C$_{14}$H$_{8}$S$_{2}$ in P2$_{1}$/c, no. 14
functional: r²SCAN+rVV10
hole effective mass along the b axis: 3.0 m_e
hole effective mass m$_{h}$* at 5° from the (100) normal: 14 m_e
hole effective mass m$_{h}$* at 5° from [001]: 49 m_e

Au6InO8Cl in Fm-3m
functional: HSE06
computed energy gap: 0.00 eV

SnCl$_{4}$·5H$_{2}$O in C2/c, no. 15
functional: r²SCAN+rVV10
mean Bader atomic volume of tin: 11.6 Å³
mean Bader atomic volume of oxygen: 16.7 Å³
mean Bader atomic volume of hydrogen: 1.8 Å³
mean Bader atomic volume of chlorine: 32.2 Å³

Na$_{2}$PbHgCl$_{6}$ in R3, no. 146
functional: HSE06
computed min. direct gap: 3.81 eV
computed band gap including spin-orbit coupling: 3.30 eV
computed spin-orbit-corrected direct band-gap energy: 3.67 eV

VPO4 in Pnma
functional: HSE06
largest sphere-integrated V moment magnitude: 1.52 Bohr magnetons
experiment: VPO4 (Cmcm): ordered moment = 0.8 μB (for V, at 2 K, by neutron diffraction, on a powder)

NaAlVF6 in P-31c
functional: r²SCAN with spin–orbit coupling
magnetocrystalline anisotropy constant: 0.062 MJ/m³
E$_{MCA}$: 0.042 meV per magnetic atom

ordered K$_{1.5}$Na$_{0.5}$CrO$_{4}$ in P$\bar{3}$m1, no. 164
functional: r2SCAN
mean Bader atomic volume of potassium: 19.2 Å³
mean Bader atomic volume of sodium: 7.9 Å³
mean Bader atomic volume of chromium: 7.1 Å³
mean Bader atomic volume of oxygen: 17.4 Å³

Fe$_{5}$Ga$_{3}$Ge$_{2}$ in Cmcm, no. 63
functional: r2SCAN
Fe 3d electron count per atom (filled states): 6.8
band center ε_3d − E$_{F}$ of occupied Fe states: -2.75 eV
Ga 4s electron count per atom (filled states): 1.2
band center ε_4s − E$_{F}$ of occupied Ga states: -6.91 eV
Ga 4p electron count per atom (filled states): 2.3
band center ε_4p − E$_{F}$ of occupied Ga states: -3.95 eV